Computed values

MoNbAl4 (P2), at p = 10 GPa
functional: r²SCAN+D3(BJ)
V/N: 15 Å^3/atom

GeSi3O8 (P-4), +1% uniaxial strain along [100]
functional: GGA-PBEsol
V/N: 15 Å^3/atom

anatase TiO2 (I41/amd)
functional: GGA-PBEsol
V/N: 11 Å^3/atom
observed: volume 11.37 Å³/atom (298 K, diffraction)

ordered CdS0.5Se0.5 (P-4m2), ε_biax = +1.5% in the (110) plane
functional: MACE-MPA-0 (machine-learned potential)
V/N: 28 Å^3/atom

ordered AuCl0.5I0.5 (Amm2)
functional: rev-vdW-DF2
V/N: 23 Å^3/atom

ordered Sn0.375Si0.125Ge0.5 (R3)
functional: r²SCAN
V/N: 25 Å^3/atom

Ge3N4 (I-43d)
functional: rev-vdW-DF2
V/N: 12 Å^3/atom

SiGe5 (I-4m2)
functional: LDA
V/N: 21 Å^3/atom